First-principles data

As measured, PbS (Fm-3m) has a density of 7.6 g/cm³ (cubic, 298 K) and a = 5.936 Å (cubic, 299 K). With PBE, we obtain for galena (PbS) [Fm-3m] a theoretical density of 7.330 g/cm^3, a ⟨dNN⟩ of 3.004 Å, a length of lattice vector a of 6.007 Å and an average nearest-neighbor distance at the 6-coordinate S site of 3.004 Å.
With LDA, we obtain for spinel CuCo2Se4 [Fd-3m] a theoretical density of 7.114 g/cm^3, a ⟨dNN⟩ of 2.321 Å, a length of lattice vector a of 9.756 Å and an average nearest-neighbor distance at the 6-coordinate Co site of 2.325 Å.
With r²SCAN, we obtain for InAu₃ [No. 221] a theoretical density of 15.90 g/cm^3, a ⟨dNN⟩ of 2.965 Å, a length of lattice vector a of 4.193 Å and an average nearest-neighbor distance at the 12-coordinate Au site of 2.965 Å.
As measured, CsSnCl3 (Pm-3m) has a = 5.589 Å (powder XRD). As measured, CsSnCl3 (monoclinic, P21/c) has a density of 3.46 g/cm³ (single crystal, X-ray density). With PBEsol, we obtain for cubic CsSnCl3 [Pm-3m] a theoretical density of 3.524 g/cm^3, a ⟨dNN⟩ of 2.992 Å, a length of lattice vector a of 5.525 Å and an average nearest-neighbor distance at the 2-coordinate Cl site of 2.763 Å.
Calculations on Fe₂PbO₄ [No. 40] with PBE (remark: not the ground state) yield a theoretical density of 5.538 g/cm^3, a ⟨dNN⟩ of 1.958 Å, a length of lattice vector a of 8.779 Å, a b lattice parameter of 9.608 Å, a c lattice constant of 5.445 Å and an average nearest-neighbor distance at the 4-coordinate Fe site of 1.905 Å.
Calculations on Nb₂Ta₂TiN₅ [No. 139] with PBEsol yield a theoretical density of 10.75 g/cm^3, a ⟨dNN⟩ of 2.139 Å, a length of lattice vector a of 3.069 Å, a c lattice constant of 21.84 Å and an average nearest-neighbor distance at the 6-coordinate Ti site of 2.129 Å.
With PBE, we obtain for In₂Mg₂O₅ [No. 194] a theoretical density of 4.937 g/cm^3, a ⟨dNN⟩ of 2.041 Å, a length of lattice vector a of 3.487 Å, a c lattice constant of 22.89 Å and an average nearest-neighbor distance at the 4-coordinate Mg site of 2.052 Å.
With PBE, we obtain for Mg₄As₂O₉ [No. 147] (P3̄ atomic arrangement with 67% mixed pairs) a theoretical density of 4.261 g/cm^3, a ⟨dNN⟩ of 1.897 Å, a length of lattice vector a of 5.079 Å and a c lattice constant of 13.64 Å.
With r²SCAN, we obtain for WPb₃S₆ [No. 225] a theoretical density of 6.414 g/cm^3, a ⟨dNN⟩ of 2.630 Å, a length of lattice vector a of 10.11 Å and an average first-shell bond length around the Pb site of 3.404 Å.
With r²SCAN, we obtain for Sc4Al3N7 [C2/m] a theoretical density of 4.204 g/cm^3, a ⟨dNN⟩ of 2.058 Å, a length of lattice vector a of 10.16 Å, a b lattice parameter of 3.082 Å, a c lattice constant of 9.089 Å and an angle β between the conventional lattice vectors a and c of 94.90 deg.
In experiments on SnO (tetragonal, P4/nmm), the density is 6.446 g/cm³ (273 K). Calculations on tin(II) oxide (SnO) [No. 62] with rVV10 yield a theoretical density of 5.648 g/cm^3, a ⟨dNN⟩ of 2.163 Å, a length of lattice vector a of 11.82 Å, a b lattice parameter of 3.427 Å, a c lattice constant of 3.909 Å and an average nearest-neighbor distance at the 3-coordinate O site of 2.184 Å.
With PBEsol, we obtain for Pb₄As₂O [No. 139] a theoretical density of 9.320 g/cm^3, a ⟨dNN⟩ of 2.637 Å, a length of lattice vector a of 4.782 Å, a c lattice constant of 15.50 Å and an average nearest-neighbor distance at the 2-coordinate Pb site of 2.607 Å.
Calculations on Ba2FeMoSe6 [I4/m] with PBEsol (remark: doubtful) yield a theoretical density of 6.133 g/cm^3, a ⟨dNN⟩ of 2.605 Å, a length of lattice vector a of 6.434 Å, a c lattice constant of 11.78 Å and an average nearest-neighbor distance at the 4-coordinate Fe site of 2.349 Å.
Calculations on Hg4SSeTe2 [Cm] with PBEsol yield a theoretical density of 7.865 g/cm^3, a ⟨dNN⟩ of 2.643 Å, a length of lattice vector a of 14.72 Å, a b lattice parameter of 4.432 Å, a c lattice constant of 7.679 Å and an angle β between the conventional lattice vectors a and c of 100.1 deg.
With PBEsol, we obtain for MoRu₂Nb [No. 99] a theoretical density of 10.69 g/cm^3, a ⟨dNN⟩ of 2.571 Å, a length of lattice vector a of 3.158 Å, a c lattice constant of 6.092 Å and an average first-shell bond length around the Ru site of 2.831 Å.
Calculations on Sn4C3Ge [R3m] with rev-vdW-DF2 yield a theoretical density of 6.371 g/cm^3, a ⟨dNN⟩ of 2.256 Å, a length of lattice vector a of 3.717 Å, a c lattice constant of 38.14 Å and an average first-shell bond length around the Sn site of 2.241 Å.